compound  space group  system  theory  remark  top zone-centre optical mode [cm-1]  observed
TaN (tantalum nitride)  #109  -  DFT-PBEsol  without LO-TO splitting  599  -
calcium zinc nitride (Ca2ZnN2)  #139  at 8 GPa  PET-OMAD-S (machine-learned potential)  without LO-TO splitting  708  -
VNb intermetallic  #221  -  MACE-MPA-0 (machine-learned potential)  without LO-TO splitting  205  -
ordered Cd0.5Zn0.5Se  #115  at 6 GPa  DFT-PBEsol  without LO-TO splitting  242  -
AgCuAl3 intermetallic  #156  -  SevenNet-0 (machine-learned potential)  without LO-TO splitting  290  -
tantalum niobium carbide (TaNb2C3)  #164  -  DFT-r2SCAN  without LO-TO splitting  656  -
SrPd5 intermetallic  #191  -  DFT-PBEsol  without LO-TO splitting  252  -
ordered Mg0.5Cd0.5Se  #156  -  DFT-PBEsol  without LO-TO splitting  270  -
beta-HGaO2  -  -  DFT-PBEsol  without LO-TO splitting  2075  -
ordered Sc0.5In0.5N  #166  -  vdW-DF2  without LO-TO splitting  526  -
zinc-blende indium phosphide  -  -  DFT-PBEsol  without LO-TO splitting  296  highest zone-centre phonon 304 cm⁻¹ (at room temperature, by Raman scattering, on a single crystal)
InAl3N2As2  #115  -  PET-OMAD-S (machine-learned potential)  without LO-TO splitting  594  -